DFT results

MACE-MPA-0 (machine-learned potential) gives lanthanum hexaboride (Pm3̄m) a mean atomic volume of 10 A^3/atom. As measured, it has a volume of 10.26 Å³/atom (diffraction).
PBE+D3(BJ) gives sodium chloride (+1.6% uniaxial deformation along [110]) a mean atomic volume of 22 A^3/atom. In experiments on unstrained NaCl (Fm-3m), the volume is 22.43 Å³/atom (diffraction).